Computed values

## MgZn2Se3 (space group P3m1, #156)
HLE16 results
mean electronic relative permittivity: 4.596
long-wavelength refractive index (mean over directions): 2.144

## Na2CdHfSe2Te2 (space group Fmm2, #42)
r2SCAN+D3(BJ) results
calculated band gap: 1.20 eV

## Pt3Pd (space group I4/mmm, #139)
MACE-MPA-0 (machine-learned potential) results
formation energy: -0.02 eV/atom

## Al3AsSb2 (space group I-4m2, #119), uniaxial strain ∥ [001]: +3%
PET-OMat-S+D3(BJ) (machine-learned potential) results
mean lattice thermal conductivity at 300 K: 28.23 W/(m K)
lattice thermal conductivity across the c axis at 300 K: 30.56 W/(m K)
mean lattice thermal conductivity at 300 K with a single isotope of each element: 28.70 W/(m K)

## MgCdHg2S4 (space group Pm)
DFT (r2SCAN) results
calculated smallest direct gap: 1.127 eV

## NaRhF6 (space group R-3, #148)
SevenNet-0 (machine-learned potential) results
remark: doubtful: it relaxed to a cell whose proportions differ from the given one's by over 8%
elastic constant C44: 5.97 GPa
Poisson's ratio (Hill average): 0.261
longitudinal speed of sound in a polycrystal: 2.022 km/s
transverse speed of sound in a polycrystal: 1.150 km/s
elastic Debye temperature: 151.5 K

## K2NaLiS2 (space group P-4m2, #115)
DFT (PBEsol) results
remark: doubtful
hole mass (harmonic mean over directions): 1.313 m_e

## beta-tin (space group I41/amd, #141), uniaxial strain ∥ [100]: +1%
GFN1-xTB (tight binding) results
remark: doubtful
energy relative to the unstrained cell: -122.7 meV/atom
uniaxial stress, positive in tension: -11.55 GPa

## BaCaZn2Cd2 (space group P-3m1)
PET-OMat-S (machine-learned potential) results
formation energy: -0.29 eV/atom

## MgScIrGe (space group F-43m, #216)
DFT (r2SCAN) results
volume: 16.0 Å³/atom

## Ag2CdGeSe2Te2 (space group Fmm2)
HISS results
calculated smallest direct gap: 0.727 eV

## MoNi2 (space group C2/c)
MACE-MPA-0 (machine-learned potential) results
lowest optical phonon at the zone centre (negative if imaginary): 103.8 cm⁻¹

## SnGe4S2Te3 (space group Cm, #8)
DFT (r2SCAN) results
lowest optical phonon at the zone centre (negative if imaginary): 33.71 cm⁻¹

## aluminum oxide (space group C2/m, #12)
DFT (r2SCAN) results
mean distance from the Al site to its first shell of neighbours: 2.033 Å

## copper indium diselenide (space group R3m, #160)
DFT (PBEsol) results
density: 5.811 g/cm³
mean distance to the nearest neighbour: 2.450 Å
lattice constant a: 4.079 Å
lattice constant c: 20.00 Å
mean distance from the Se site to its 4 nearest neighbours: 2.523 Å
expt.: CuInSe2 (I-42d): density 5.75 g/cm³

## KGaSe2 (space group I4/mcm, #140)
PET-MAD-S 1.6 (machine-learned potential) results
formation energy: -1.12 eV/atom

## Ca2AuBi (space group Fm-3m, #225), (001) plane strained biaxially by -2.25%
SOGGA results
energy relative to the unstrained cell: 8.976 meV/atom
mean in-plane stress, positive in tension: -2.412 GPa

## CsNa2Bi (space group Pmmn), -0.5% uniaxial strain along [010]
hybrid DFT (HSE06) results
calculated band gap: 0.38 eV

## Ta3Mn3Ir3AlTl2 (space group Imm2, #44)
DFT (r2SCAN) results
formation energy: -0.07 eV/atom

## Al2BP3 (space group Imm2, #44)
MACE-MPA-0+D3(BJ) (machine-learned potential) results
volume: 17.0 Å³/atom

## Al4C2SSe (space group I-4, #82)
TM results
formation energy: -0.50 eV/atom

## Cs2CdH4 (space group I4/mmm)
PET-MAD-S 1.6+D3(BJ) (machine-learned potential) results
shear modulus (Hill average): 11.44 GPa
Young's modulus (Hill average): 28.80 GPa
elastic constant C11: 35.80 GPa
elastic constant C12: 11.02 GPa
elastic constant C13: 11.75 GPa
elastic constant C33: 38.52 GPa

## MgCdSTe (space group P3m1), +1% uniaxial strain along [0001]
revTPSS results
volume: 29.5 Å³/atom

## Cu2Sb-type manganese aluminum germanide, under 15 GPa
DFT (PBEsol) results
volume: 13.1 Å³/atom
expt.: MnAlGe (P4/nmm) at ambient pressure: volume 15.15 Å³/atom (diffraction)